Relaxed structures from a DFT study of AlAs (F-43m) with Zn on 1.56% of the Al sites (3.4×10²⁰ cm⁻³); periodic array of neutral dopants, at the undoped r2SCAN lattice

They can include metastable forms, forms that only their symmetry keeps from distorting, and reference structures, such as a clean host or a free molecule. Many lattices were held, and may come from another functional.

A doped cell (63 Al, 64 As and 1 Zn atoms), relaxed in r2SCAN on the undoped crystal's lattice:
128
Lattice="0 11.3574 11.3574 11.3574 0 11.3574 11.3574 11.3574 0" pbc="T T T"
Zn 0 0 0
Al 2.827 2.827 0.015
Al 5.679 5.679 0.003
Al 8.53 8.53 0.015
As 1.418 1.418 1.418
As 4.26 4.26 1.418
As 7.097 7.097 1.418
As 9.939 9.939 1.418
Al 2.827 0.015 2.827
Al 0.015 2.827 2.827
Al 5.676 2.839 2.839
Al 2.839 5.676 2.839
Al 8.518 5.682 2.839
Al 5.682 8.518 2.839
Al 11.342 8.53 2.827
Al 8.53 11.342 2.827
As 4.26 1.418 4.26
As 1.418 4.26 4.26
As 7.099 4.259 4.259
As 4.259 7.099 4.259
As 9.939 7.097 4.26
As 7.097 9.939 4.26
As 12.777 9.938 4.256
As 9.938 12.777 4.256
Al 5.679 0.003 5.679
Al 2.839 2.839 5.676
Al 8.518 2.839 5.682
Al 0.003 5.679 5.679
Al 5.679 5.679 5.679
Al 11.355 5.679 5.679
Al 2.839 8.518 5.682
Al 8.518 8.518 5.676
Al 14.194 8.521 5.676
Al 5.679 11.355 5.679
Al 11.357 11.357 5.673
Al 8.521 14.194 5.676
As 7.097 1.418 7.097
As 4.259 4.259 7.099
As 9.939 4.26 7.097
As 1.418 7.097 7.097
As 7.099 7.099 7.099
As 12.777 7.097 7.097
As 4.26 9.939 7.097
As 9.938 9.938 7.098
As 15.618 9.938 7.097
As 7.097 12.777 7.097
As 12.777 12.777 7.098
As 9.938 15.618 7.097
Al 8.53 0.015 8.53
Al 5.682 2.839 8.518
Al 11.342 2.827 8.53
Al 2.839 5.682 8.518
Al 8.518 5.676 8.518
Al 14.194 5.676 8.521
Al 0.015 8.53 8.53
Al 5.676 8.518 8.518
Al 11.357 8.517 8.517
Al 17.039 8.521 8.521
Al 2.827 11.342 8.53
Al 8.517 11.357 8.517
Al 14.198 11.358 8.517
Al 5.676 14.194 8.521
Al 11.358 14.198 8.517
Al 8.521 17.039 8.521
As 9.939 1.418 9.939
As 7.097 4.26 9.939
As 12.777 4.256 9.938
As 4.26 7.097 9.939
As 9.938 7.098 9.938
As 15.618 7.097 9.938
As 1.418 9.939 9.939
As 7.098 9.938 9.938
As 12.777 9.937 9.937
As 18.459 9.938 9.938
As 4.256 12.777 9.938
As 9.937 12.777 9.937
As 15.617 12.777 9.938
As 7.097 15.618 9.938
As 12.777 15.617 9.938
As 9.938 18.459 9.938
Al 8.53 2.827 11.342
Al 2.827 8.53 11.342
Al 5.679 5.679 11.355
Al 11.357 5.673 11.357
Al 8.517 8.517 11.357
Al 14.198 8.517 11.358
Al 5.673 11.357 11.357
Al 11.357 11.357 11.357
Al 17.042 11.357 11.357
Al 8.517 14.198 11.358
Al 14.198 14.198 11.357
Al 11.357 17.042 11.357
As 9.938 4.256 12.777
As 7.097 7.097 12.777
As 12.777 7.098 12.777
As 4.256 9.938 12.777
As 9.937 9.937 12.777
As 15.617 9.938 12.777
As 7.098 12.777 12.777
As 12.777 12.777 12.777
As 18.459 12.777 12.777
As 9.938 15.617 12.777
As 15.618 15.618 12.777
As 12.777 18.459 12.777
Al 8.521 5.676 14.194
Al 5.676 8.521 14.194
Al 11.358 8.517 14.198
Al 8.517 11.358 14.198
Al 14.198 11.357 14.198
Al 11.357 14.198 14.198
Al 17.039 14.194 14.194
Al 14.194 17.039 14.194
As 9.938 7.097 15.618
As 7.097 9.938 15.618
As 12.777 9.938 15.617
As 9.938 12.777 15.617
As 15.618 12.777 15.618
As 12.777 15.618 15.618
As 18.456 15.616 15.616
As 15.616 18.456 15.616
Al 8.521 8.521 17.039
Al 11.357 11.357 17.042
Al 14.194 14.194 17.039
Al 17.036 17.036 17.036
As 9.938 9.938 18.459
As 12.777 12.777 18.459
As 15.616 15.616 18.456
As 18.456 18.456 18.456
